Crystal	Symmetry	Case	Functional	Remark	Result	observed
SnGe10Si	P3m1, no. 156	neutral Sn vacancy (V_Sn), 48 atoms per supercell	r2SCAN	-	mean radial shift ⟨Δr⟩ of the defect's first neighbours (negative if inward) -0.457 Å; maximum atomic displacement in the host lattice 0.601 Å	-
(100)-oriented Nb2MnSi2 surface	P4/mbm, no. 127	12.6 Å slab	r2SCAN	not the ground state	γ_surf 2.7 J/m2	-
La3Ag2Ga4	C2/m, no. 12	-	SOGGA	-	electronic density of states near the Fermi level (within about 0.2 eV) 0.653 states/eV per atom	-
PbCd3Se2TeS	Fmm2	-	r2SCAN	-	effective mass of electrons 0.27 mₑ	-
TaNb2CN2	P3m1	neutral Nb vacancy (site 1 of 4), 48-atom cell, from the pure elements	PBEsol	-	formation energy 4.1 eV	-
CuInAl4O8	F-43m, no. 216	neutral F interstitial (F_i), 28 atoms per supercell	HSE06	doubtful	calculated width of the largest electronic gap close to E_F 1.116 eV	-
MgCdZnO3	P63mc, no. 186	neutral Cd vacancy (V_Cd), 48 atoms per supercell	HLE16	-	calculated width of the largest electronic gap close to E_F 2.176 eV; calculated energy gap between occupied and unoccupied states 0.000 eV	-
(11-20)-oriented Mg2NiO3 surface	P-3m1, no. 164	4.5 Å slab	r2SCAN	-	largest atomic spin magnetic moment 1.255 μ_B	-
(100)-oriented melilite-type Be2Pr2GeO7 surface	-	3.8 Å slab	r2SCAN	not the ground state	ionisation energy 3.9 eV	-
CrCo7	Fm-3m	Mn substituting for Cr, 1 in 4	r2SCAN+rVV10	-	substitution energy E_sub -1.2 eV	-
TiWCo6Al4	Pmmm	-	PET-OMat-S (machine-learned potential)	-	ΔH_f -0.4 eV atom⁻¹	-
Ca2PtO4	Pbam, no. 55	-	DSH	-	calculated band-gap energy 3.9 eV	-
YRh4Ga2Al	R-3m, no. 166	neutral Rh-on-Ga antisite (Rh_Ga), 32-atom simulation cell, with respect to the elemental phases	SevenNet-l3i5 (machine-learned potential)	-	formation energy 1.5 eV	-
Ge2Sb4Se3Te5	Cm, no. 8	-	r2SCAN+rVV10	-	a 7.189 Å; length of lattice vector b 4.151 Å; lattice parameter c 27.42 Å	-
(11-20)-oriented CaLaPd4Ga2 surface	P-6m2, no. 187	4.4 Å slab	TM	-	workfunction 3.4 eV	-
(0001)-oriented Ga3Bi surface	P63/mmc, no. 194	11.5 Å slab	r2SCAN-L	-	calculated band-gap energy 0.0 eV	-
SbGaS2Te	Cc, no. 9	Te-site Bi (Bi_Te), 1 in every 6 substituted	PBEsol	-	a 10.61 Å; length of lattice vector b 8.906 Å; lattice parameter c 7.117 Å; avg. dopant–NN distance 2.750 Å; per-atom volume change ΔV/V_0 2.382 %	-
La2NiAu3Ge4	P-4m2, no. 115	neutral Ge vacancy (V_Ge) (site 1 of 3), 30 atoms per supercell	r2SCAN+SOC	-	electronic density of states near the Fermi level (within about 0.4 eV) 0.486 states/eV per atom	-
(010)-oriented TiRuSi surface	Pnma, no. 62	5.9 Å slab	r2SCAN	-	γ_surf 2.6 J/m2	-
(001)-oriented Rb2PdH2 surface	I4/mmm, no. 139	12.7 Å slab	r2SCAN+rVV10+SOC	-	E_vac − E_CBM 0.5 eV	-
TiSi4TaC6	P3m1	Ga substituting for Si (site 1 of 4), 1 in 16	HSE06	-	substitution energy E_sub 1.3 eV	-
BaSr2Ca4	P3m1	neutral Ba-on-Ca antisite (next to 3 Ba, 6 Ca and 3 Sr), 28-atom cell	r2SCAN	-	electronic density of states near the Fermi level (within about 0.4 eV) 1.296 states/eV per atom	-
Hf3Ti7Ga3Sb3	P-62m, no. 189	neutral Ti-on-Sb antisite (Ti_Sb), 32-atom simulation cell, with respect to the elemental phases	r2SCAN+SOC	doubtful: it includes the strain energy of another functional's geometry	formation energy 2.0 eV	-
YV4Cu3O12	Im-3, no. 204	-	r2SCAN	-	a 7.289 Å	a = 7.288 Å (polycrystal)
Cd2SnO4	Pbam	Ru substituting for Cd, 1 in 8	HSE06	-	calculated width of the largest electronic gap close to E_F 1.866 eV; calculated energy gap between occupied and unoccupied states 0.000 eV	-
Y2Pt	Pnma	(001) surface, 8.7 Å film	HSE06	doubtful: it includes the strain energy of another functional's geometry	γ_surf 1.0 J/m2	-
scheelite-type lutetium orthovanadate	I41/a, no. 88	Lu-site Dy (Dy_Lu), 1 in every 4 substituted	HLE17	-	net spin magnetic moment per cell 5 μ_B; largest atomic spin magnetic moment 4.665 μ_B	-
Zr3C2Si	P63/mmc, no. 194	neutral Si vacancy (V_Si), 36 atoms per supercell	r2SCAN	-	electronic density of states near the Fermi level (within about 0.4 eV) 0.298 states/eV per atom	-
HfZrCSi	-	(110)-cut slab, around 12 Å in thickness, indices relative to the ordered structure's axes, outermost Si exchanged for Ti	PBEsol	-	workfunction 3.4 eV	-
TaW5Mo	Fmm2	-	HSEsol	-	electronic density of states near the Fermi level (within about 0.4 eV) 0.332 states/eV per atom	-
Cs2PbCl2At2	I4/mmm, no. 139	neutral Pb vacancy (V_Pb), 35 atoms per supercell	r2SCANh	-	calculated width of the largest electronic gap close to E_F 3.422 eV; calculated energy gap between occupied and unoccupied states 0.278 eV; largest atomic spin magnetic moment 0.144 μ_B	-
V2Al3	P4/m, no. 83	-	r2SCAN	-	a 6.041 Å; lattice parameter c 3.905 Å; mass density 4.260 g/cc; mean distance to the closest neighbouring atom 2.607 Å; minimum distance between any two atoms 2.590 Å	-